Calculations on LiNaK₂TeSe [I2₁2₁2₁] with PET-MAD-S 1.6 (machine-learned potential) yield a volume of 29.6 Å³/atom.
Calculations on InSbTeO₆ [P312] with PBEsol yield an electron effective mass of 0.21 m_e.
Calculations on ZnK₂MgH₆ [Fm-3m] with r2SCAN yield a formation energy of -0.23 eV/atom.
With PBEsol, we obtain for L12 Pt₃V (uniaxial strain ∥ [111]: -1%) a density of states within about 0.2 eV of the Fermi level of 1.062 states/eV per atom, a spin polarisation near the Fermi level of 73.84 %, a largest spin moment on one atom of 1.423 μB, an energy relative to the unstrained cell of 1.798 meV/atom and a uniaxial stress, positive in tension of -4.047 GPa. In experiments on unstrained Pt3V (phase not stated), the ordered moment is 1 μB (for V, 1.7 K, atomically ordered).
Calculations on PbRhTiLi [F-43m] (under 5 GPa) with PBEsol (remark: without LO-TO splitting) yield a highest zone-center phonon of 405 cm-1.
With PBEsol, we obtain for AuPd₂V [P4/mmm] (uniaxial strain ∥ [100]: -1.5%) a density of states within about 0.2 eV of the Fermi level of 0.838 states/eV per atom, a mean Fermi velocity of 4.327 10⁵ m/s and a uniaxial stress, positive in tension of -4.122 GPa.
Calculations on CSi7 [Pm] with PBEsol yield a volume of 17.1 Å³/atom.
Calculations on CaGe [Cmcm] ((001) biaxial strain, ε = -1.5%) with MACE-MPA-0 (machine-learned potential) yield an energy relative to the unstrained cell of 3.937 meV/atom and a mean in-plane stress, positive in tension of -1.754 GPa.
With r2SCAN, we obtain for Ca7MgSi4 [P-43m] a density of 1.959 g/cm³, a mean distance to the nearest neighbour of 3.045 Å, a lattice constant a of 7.071 Å, a mean distance from Mg to its 4 nearest neighbours of 3.010 Å and a mean distance from Ca to its 4 nearest neighbours of 3.070 Å.
Calculations on RuCrTiTa [P4mm] with LDA yield a magnetic moment of 0.02 μB/atom.
Calculations on SnGe₃S₂Se₂ [R3m] ((0001) biaxial strain, ε = -1%) with PET-OMat-S (machine-learned potential) yield a lowest optical phonon at the zone centre (negative if imaginary) of 40.09 cm⁻¹.
Calculations on Sr₂RaSe₃ [P-3m1] (+2% (11-20) biaxial strain, out-of-plane dimension fixed) with vdW-DF2 yield a calculated smallest direct gap of 2.181 eV.
Calculations on strontium indium oxide [Cmcm] with r²SCAN+D3(BJ)-ATM yield a mean electronic relative permittivity of 4.300 and a long-wavelength refractive index (mean over directions) of 2.074.
Calculations on VMo₂Si₆ [C222] with HSE06 yield a calculated band gap of 0.00 eV.
Calculations on Ca₂C₄N₄Se₃S [P1] with BLYP yield a calculated band gap of 3.18 eV.
Calculations on LaInTe2 [R3m] (-2% uniaxial strain along [11-20]) with PBEsol yield an energy relative to the unstrained cell of 1.287 meV/atom and a uniaxial stress, positive in tension of -0.583 GPa.
Calculations on CaC₂N₂SeS [P-1] with BLYP (remark: doubtful) yield an electron effective mass of 1.21 m_e.
Calculations on Pb₃GeS₃Se [Pmmm] with HSE06 yield an electron effective mass of 0.16 m_e.
Calculations on KO2Cl [Cmcm] with PET-MAD-S 1.6 (machine-learned potential) yield a volume of 17.7 Å³/atom. When it is measured, the volume is 18.07 Å³/atom (293 K, diffraction).
With r²SCAN+D3(BJ)-ATM, we obtain for Al₃Ga₂InN₆ [P3m1] a calculated smallest direct gap of 1.744 eV.
With PET-OMat-S (machine-learned potential), we obtain for In8NP7 [P-4m2] a shear modulus (Hill average) of 32.53 GPa, a Young's modulus (Hill average) of 83.13 GPa, an elastic constant C11 of 113.8 GPa, an elastic constant C12 of 25.87 GPa, an elastic constant C13 of 48.35 GPa and an elastic constant C33 of 88.57 GPa.
With HSE06, we obtain for BSi2As [I-42d] a lattice constant a of 5.076 Å, a lattice constant c of 10.03 Å, a density of 3.647 g/cm³, a mean distance to the nearest neighbour of 2.113 Å, a shortest distance from As to its first shell of neighbours of 2.386 Å and a longest distance from As to its first shell of neighbours of 2.386 Å.
With HSE06, we obtain for chalcopyrite silver indium ditelluride ([110] axis strained by +2.25%, remaining dimensions unchanged) a mean distance to the nearest neighbour of 2.825 Å, a shortest distance from Ag to its first shell of neighbours of 2.831 Å and a longest distance from Ag to its first shell of neighbours of 2.846 Å.
With r²SCAN+rVV10, we obtain for AlBN₂ [Cm] ((010) biaxial strain, ε = +0.5%) an energy relative to the unstrained cell of 0.582 meV/atom and a mean in-plane stress, positive in tension of 2.591 GPa.
Calculations on GaCoRuZr [F-43m] with WC yield a formation energy of -0.54 eV/atom.
Calculations on PbCa₂Se₃ [P-3m1] with rSCAN yield a calculated smallest direct gap of 2.097 eV.
Calculations on PtTeSe [P3m1] with PBEsol (remark: doubtful: it relaxed to a cell whose proportions differ from the given one's by over 8%) yield a resistivity from phonons at 300 K (in the basal plane) of 20.56 μΩ cm, a resistivity from phonons at 300 K (along c) of 25.36 μΩ cm, an electron-phonon coupling constant λ of 0.291 and an electrons' mean free path at 300 K of 9.993 nm.
With r2SCAN, we obtain for silver tetracyanoborate [P-43m] ([111] axis strained by +2.25%, remaining dimensions unchanged) an energy relative to the unstrained cell of 1.281 meV/atom and a uniaxial stress, positive in tension of 0.962 GPa.
Calculations on copper with GFN1-xTB (tight binding) yield a volume of 14.0 Å³/atom. Experimentally, it has a volume of 11.58 Å³/atom (diffraction).
Calculations on elemental nitrogen [Immm] with PBEsol on HSE06 bands + SOC yield an electron mobility at 300 K (mean over directions) of 10.27 cm²/(V s).
Calculations on TlCdInCl6 [P312] with r2SCAN yield a volume of 30.5 Å³/atom.
With r²SCAN+SOC, we obtain for AgTlGeF6 [P312] a calculated smallest direct gap of 3.433 eV.